Calculated properties

compound	symmetry	system	theory	computed smallest direct gap [eV]	observed
NaYRuH$_{6}$	F$\bar{4}$3m, cubic	-	B3LYP	4.404	-
YTi$_{2}$TaO$_{8}$	I$\bar{4}$m2, tetragonal	on the lattice of LaTi2TaO8	hybrid DFT (HSE06)	4.169	-
MgO$_{2}$	Pa$\bar{3}$, cubic	-3% biaxial strain in the (001) plane, other dimensions held	r²SCAN+rVV10	4.875	MgO2 (Pa-3): optical gap = 4.41 eV (nanostructure, UV-Vis absorption)
Ga$_{2}$Sb$_{2}$TeS$_{3}$Se$_{2}$	P1, triclinic	on the lattice of Ga2Al2TeS3Se2	DFT (PBEsol)	0.380	-